DFT results

Task: estimate the DFT-r2SCAN result for a neutral C vacancy (site 1 of 3) in Ta4C3 in R3m (28-atom cell).
Answer: mean outward shift of the defect site's first shell of neighbours 0.020 Å and largest shift of a host atom 0.051 Å

Task: estimate the DFT-r2SCAN result for Nb2Ta2AsP3 in #8.
Answer: energy of mixing from Nb4AsP3 and Ta4AsP3 in the Cm structure -0.887 meV/atom

Task: estimate the DFT-PBEsol result for a (11-20)-oriented surface of B2NP in #160 (d_slab = 8.7 Å).
Answer: ionization energy 4.82 eV

Task: estimate the DFT-PBE result for Hf2SnBaO6 in #25.
Answer: volume 14.8 Å³ per atom

Q: What does PBE+D3(BJ) give for a V_Zr^{0} center in β-ZrNCl (simulation box of 24 atoms) (remark: doubtful: the moment doesn't fit the electron count, so bands are partly filled on this k-mesh)?
A: The net spin moment of the cell is 2.653 μB and the largest spin moment on one atom is 0.371 μB.

Q: What does DFT (LDA) give for InBi2SbS2Te4 in #6?
A: The formation energy is -0.29 eV per atom.

Task: estimate the PBE0 result for TaSbNbVO10 in #6 (remark: doubtful: it includes the strain energy of another functional's geometry).
Answer: energy of mixing from Ta2NbVO10 and Sb2NbVO10 in the Pm structure 3.451 meV/atom

Q: What does r²SCAN+D3(BJ)+SOC give for a (100)-oriented surface of Ru2ThGe2 in #139 (d_slab = 8.5 Å)?
A: The work function is 4.25 eV.

Task: estimate the PET-OMat-S (machine-learned potential) result for a (11-20)-oriented surface of Zr2CS MAX phase in #194 (d_slab = 8.6 Å).
Answer: surface energy 2.06 J/m²

Q: What does vdW-DF-C09 give for the (0001) surface of hcp Ag in P63/mmc (9.5 Å film)?
A: The surface energy is 1.28 J/m².
Experimentally, Ag (Fm-3m) has a mean surface energy of 1.14 J/m².

Task: estimate the DFT-PBEsol result for a film with its surfaces parallel to the (111) planes of ZnLi (approximately 14 Å thick, with Ga on the outermost Zn sites).
Answer: mean distance to the nearest neighbour 2.580 Å, height between the outermost atoms 12.82 Å and distance from a replaced site to the nearest atom of the rest of the film 2.558 Å

Q: What does DFT-PBEsol give for the (110) surface of Ga2NAs in C2/m (3.4 Å film)?
A: The surface energy is 0.67 J/m².

Q: What does DFT-PBE give for a (11-20)-oriented surface of AlGaScN3 in #156 (d_slab = 8.1 Å) (remark: doubtful: it includes the strain energy of another functional's geometry)?
A: The surface energy is 1.52 J/m².

Task: estimate the PET-OMat-S+D3(BJ) (machine-learned potential) result for a sheet of Bi2Sb4Te9 in C2/m (2 layers).
Answer: cleavage energy 0.40 J/m²

Task: estimate the PBEsol+U result for the (100) surface of TiRuO4 in Cmmm (6.5 Å film) (remark: doubtful: it includes the strain energy of another functional's geometry).
Answer: surface energy 1.05 J/m²

Q: What does TPSS give for a neutral H interstitial in NbSi2 in P3212 (27-atom cell) (remark: doubtful: the average over energy may be far from the value at the Fermi level itself, and can even change the other way)?
A: The density of states within about 0.4 eV of the Fermi level is 0.309 states/eV per atom.

Q: What does DFT-PBE give for a two-dimensional structure of 3R-TaS2 (N = 3 layers)?
A: The work function is 6.05 eV.
Experiment gives TaS2 (P63/mmc) a work function of 5.6 eV.

Q: What does HSEsol give for Sn2Rb2O3 in #166?
A: The calculated band gap is 1.83 eV.

Q: What does vdW-DF-C09 give for Pt3SSe5 in #156?
A: The density of states within about 0.4 eV of the Fermi level is 0.241 states/eV per atom.

Task: estimate the DFT-HSE06 result for Mg3SbAs in C2/m (remark: doubtful: it includes the strain energy of another functional's geometry).
Answer: energy of mixing from Mg3Sb2 and Mg3As2 in the P-3m1 structure 18.25 meV/atom

Q: What does LAK give for B substituting for C in rock-salt GeC in Fm-3m (1 in 16)?
A: The density of states within about 0.4 eV of the Fermi level is 0.312 states/eV per atom.

Task: estimate the DFT-PBE result for TiTaNbC3 in P3m1.
Answer: lattice constant a 3.140 Å and lattice constant c 7.663 Å

Q: What does DFT-PBEsol give for a Sr_K center in Bi2K in #141 (+3.6% biaxial strain in the (001) plane, 1/8 doping) (remark: doubtful)?
A: The substitution energy is -0.56 eV.

Task: estimate the MACE-MPA-0 (machine-learned potential) result for Sb substituting for Se in a sheet of Al2SeS (1 in 9).
Answer: substitution energy 2.35 eV